Q: What does DFT-r2SCAN give for intermetallic AgCu2Sn (P-6m2) ((0001) in-plane biaxial strain of -1.6%)?
A: The DOS within ~0.2 eV of EF is 0.406 states/eV per atom, the average Fermi velocity is 9.978 10⁵ m/s, the elastic strain energy is 4.516 meV per atom and the ⟨σ∥⟩ (tension positive) is -2.448 GPa.

Task: estimate the GFN1-xTB (tight binding) result for beta-Si3N4 (P63/m) (ε_biax = +3.6% in the (0001) plane, all other strains zero).
Answer: elastic strain energy 40.57 meV per atom and ⟨σ∥⟩ (tension positive) 14.81 GPa

Task: estimate the DFT-PBE result for half-Heusler TaFeSb (uniaxial [110] strain of -1.5%).
Answer: ρ 11.35 g/cm^3, mean distance to the closest neighbouring atom 2.556 Å, shortest Ta–X distance (X in the first shell) 2.552 Å, d_max from Ta to its first coordination shell 2.594 Å and average Poisson strain 0.466 %

Experimentally, HfN (Fm-3m) has a volume of 11.53 Å³/atom (diffraction).
Task: estimate the DFT-PBE result for WC-type HfN.
Answer: average volume per atom 12.0 Å^3/atom

Task: estimate the DFT (LDA) result for the tungsten molybdenum selenide W3MoSe8 (P-6m2) (cell parameters taken from W3MoS8).
Answer: electron effective mass 0.33 mₑ

Task: estimate the PBE+U result for the cesium potassium manganese fluoride CsKMn2F6 (P4/mmm).
Answer: net spin moment 0.00 μB/atom

In experiments on GaTe (C2/m), the bulk modulus is 36.1 GPa (high-pressure diffraction).
Q: What does DFT (LDA) give for hexagonal GaTe (P63/mmc)?
A: The K0 is 28 GPa.

Q: What does DFT-PBE give for the barium tin titanium oxide Ba3SnTi2O9 (P4/mmm) (uniaxial [001] strain of -1.6%)?
A: The average volume per atom is 13.5 Å^3/atom.

Q: What does DFT-PBEsol give for K2TaSbO6 (Fm-3m)?
A: The K0 is 182 GPa.

Q: What does revTPSS give for the indium aluminum oxide In3AlO6 (R3) ((11-20) in-plane biaxial strain of +1%)?
A: The theoretical energy band gap is 1.72 eV.

Task: estimate the DFT (LDA) result for the scandium vanadium hydride ScVH2 (Pmmm) (cell parameters taken from ScNbH2).
Answer: DOS within ~0.2 eV of EF 0.666 states/eV per atom

Task: estimate the GW (G0W0 from PBE) result for ScAlN2 (P3m1).
Answer: theoretical energy band gap 3.93 eV